Calculated properties

MVS predicts that B5 N1 P1 Sb3 [Cm] has an electronic density of states near the Fermi level (within about 0.2 eV) of 0.033 states/eV per atom.
SevenNet-0 (machine-learned potential) gives Co5 Fe1 Ga2 [I4/mmm] (uniaxially strained by +1% along [100]) an average volume per atom of 11.7 A^3/atom.
PBEsol gives Al1 Ca1 Ga1 Pd5 [Cmcm] an electronic density of states near the Fermi level (within about 0.4 eV) of 0.342 states/eV per atom and an energy difference ΔE with respect to the I4mm ordered configuration of -0.041 meV atom⁻¹.
r2SCAN predicts that SrCu2Se4 [I41/a] (+1.2% biaxial strain in the (001) plane) has a strain-induced change in total energy of 1.171 meV atom⁻¹ and a mean in-plane stress (negative in compression) of 0.694 GPa.
PET-OMat-S (machine-learned potential) predicts that Au1 Cu3 Mg2 [R-3m] has a formation energy of -0.24 eV per atom.
PBEsol predicts that C15 TaCo2 [Fd-3m] has a compression modulus of 271 GPa.
mBJ predicts that ordered Cd0.2Hg0.2Zn0.6Se [Imm2] ((001) biaxial strain, ε = +1%) has a computed E_g (direct) of 1.724 eV.
MACE-MPA-0 (machine-learned potential) gives Mo1 Ta11 [Cmmm] a compression modulus of 214 GPa.
PBEsol predicts that As3 Ge1 Zr2 [P-4m2] has a C33 of 234.2 GPa, a C44 of 28.19 GPa, a Poisson's ratio (Hill) of 0.305, a polycrystalline P-wave velocity of 5.172 km/s, an aggregate shear-wave velocity V_S of 2.739 km/s and a Debye temperature from elastic constants of 344.7 K.
TASK predicts that S12 W1 Y6 [R-3] ((0001) biaxial strain, ε = -2.4%) has an average electron effective mass of 0.92 m_0.
MACE-MPA-0 (machine-learned potential) predicts that Bi1 Mg2 O6 Sb1 [R-3] has a formation energy of -2.00 eV per atom.
LDA gives Ge2 Hf1 Sn1 [Pmc2_1] a computed VBM–CBM gap of 0.00 eV.
rev-vdW-DF2 gives ordered FeS0.25Te0.75 [P4mm] a formation energy of -0.17 eV per atom.
PBEsol gives Np1 Si2 [C2/c] ((001) biaxial strain, ε = +4.5%) (remark: doubtful) a strain-induced change in total energy of 40.69 meV atom⁻¹.
HISS gives As1 S1 U1 [I4/mmm] a magnetization M of 0.89 μ_B/atom. In experiments on As1 S1 U1 (P4/nmm), the saturation moment per atom is 0.39 μB (4.2 K, spontaneous moment from easy-axis magnetisation).
HSE06 predicts that Cu2 Ge1 S1 Se2 [Cmc2_1] (+2.25% shear deformation between [100] and [010]) has a computed E_g (direct) of 1.142 eV, a strain-induced change in total energy of 0.963 meV atom⁻¹ and a shearing stress (τ) of 0.657 GPa.
LDA predicts that Se2 Zr1 [R-3m] has a Voigt–Reuss–Hill shear modulus of 14.65 GPa, a Young's modulus E in the Hill approximation of 38.72 GPa, a C11 of 114.3 GPa, a C12 of 24.47 GPa and a C13 of 12.99 GPa.
r2SCAN gives Cu2 In2 Ni1 Rh1 Zr2 [P-4m2] an electronic density of states near the Fermi level (within about 0.2 eV) of 0.602 states/eV per atom.
PET-MAD-S 1.6 (machine-learned potential) predicts that Hf2 S1 [P6_3/mmc] has a formation energy of -1.18 eV per atom.
r2SCAN gives Al6 Mn1 Sn2 [P-62m] an average volume per atom of 18.4 A^3/atom.
TASK gives ordered Al0.5Ga0.5Sb0.75As0.25 [P3m1] a strong optical absorption onset E_onset at 10 μm⁻¹ of 2.665 eV, a reflectance at 589 nm of 29.92 %, an index of refraction at 589 nm of 3.406, an extinction coefficient κ (λ = 589 nm) of 0.168, an index of refraction at 193 nm of 1.369 and an extinction coefficient κ (λ = 193 nm) of 2.712.
MS-B86bl gives N1 O1 Zr4 [Pmmm] (remark: doubtful: it includes the strain energy of another functional's geometry) an energy difference ΔE with respect to the I41md ordered configuration of 1.710 meV atom⁻¹.
vdW-DF3-opt1 gives Zr3Se2Te4 [P-3m1] a computed VBM–CBM gap of 0.00 eV.
PBEsol predicts that Ag1 Au1 H6 Rb2 [I4/mmm] has a formation energy of -0.15 eV per atom.